Computed values

Mg$_4$Sc$_4$CoNi [Cmmm] | HISS | atomic volume: 20.7 Å^3/atom
Ti3Ta2NbC6 [P-3m1] | LDA (remark: doubtful: it includes the strain energy of another functional's geometry) | E$_f$: -0.84 eV atom⁻¹
LaScGa$_2$ [P4/mmm], +0.5% strain applied along the [001] axis | r²SCAN | calculated band-gap energy: 0.00 eV
In5N4Sb [R3m] | HSE06 | calculated band-gap energy: 0.00 eV
YLi$_5$F$_8$ [I$\bar{4}$m2] | PBEsol | E$_f$: -3.25 eV atom⁻¹
Al7P5As2 [R3m] | r²SCAN | atomic volume: 21.2 Å^3/atom
Ti$_2$Pt$_2$GeSi [R3m] | LDA | E$_f$: -0.95 eV atom⁻¹
Zn$_4$Sn$_2$TeSe$_5$ [C2/m] | PBEsol | compression modulus: 67 GPa
CN [Pnnm], +1% (010) biaxial strain | r²SCAN | a-axis length: 3.977 Å | lattice parameter b: 5.268 Å | lattice constant c: 2.390 Å | calculated density: 3.451 g/cm3 | average nearest-neighbor distance: 1.439 Å | shortest N nearest-neighbour distance: 1.439 Å; vs experiment: CN (Pnnm): a = 3.935 Å (single crystal, synchrotron single-crystal XRD, on the paper's own axes)
YAgSSe [Cmm2] | MGGAC | electron band mass: 0.46 m₀
Sc2CuSn [P4/mmm] | PBEsol | Θ$_D$ (elastic): 287.4 K
TaAgAl [Imma] | PBEsol | DOS within ~0.4 eV of E$_F$: 0.557 states/eV per atom | maximum phonon frequency at Γ (simulation cell): 476.6 cm⁻¹
Ga6NP4As [P3m1] | PBEsol | stiffness matrix element C44: 44.88 GPa | VRH Poisson's ratio: 0.273 | empirical Vickers hardness estimate: 7.055 GPa | longitudinal acoustic velocity (polycrystalline average): 5.708 km s⁻¹ | speed of sound (shear waves, polycrystal): 3.191 km s⁻¹ | Θ$_D$ (elastic): 396.1 K
Sc$_2$Se$_3$ [R$\bar{3}$c] | PBEsol (remark: doubtful) | average high-frequency dielectric constant: 10.84 | isotropically averaged refractive index n(λ → ∞): 3.292
ordered ZnSe$_{0.5}$Te$_{0.5}$ [P3m1] | PBE0 | calculated E$_g$ (direct): 2.123 eV; vs experiment: ZnSe0.5Te0.5 (alloy, F-43m): band gap = 2.12 eV
LuAgSeTe [R$\bar{3}$m] | r2SCAN+SOC | E$_f$: -1.13 eV atom⁻¹